First-principles data

1. Fe$_3$Pt$_2$Co$_3$ (R-3m): PBEsol+DMFT calculated band gap E$_g$ 0.0 eV
2. ZnBa$_2$S$_3$ (Pnma), (001) in-plane biaxial strain of -0.8%: GW (G₀W₀@r²SCAN) calculated band gap E$_g$ 3.3 eV; vs experimental value: unstrained ZnBa2S3 (Pnma): band gap 3.18 eV (powder, optical absorption spectrum)
3. Ti$_2$V$_2$O$_7$ (C2/m): DFT-HSE06 calculated band gap E$_g$ 2.7 eV
4. Hf3ZrO8 (Amm2), +3% biaxial strain in the (001) plane, other dimensions held: DFT-HSE06 calculated band gap E$_g$ 5.6 eV
5. Co$_6$TiSi$_5$ (Cmmm), P = 3 GPa: DFT-r2SCAN calculated band gap E$_g$ 0.0 eV
6. double perovskite Cs2AgAsCl6 (Fm-3m): DFT-PBEsol calculated band gap E$_g$ 1.0 eV
7. YAuPb (P63/mmc), on the lattice of YCuPb: DFT-HSE06 calculated band gap E$_g$ 0.0 eV
8. CdK$_2$SiTe$_4$ (I-42m): MS1 calculated band gap E$_g$ 1.6 eV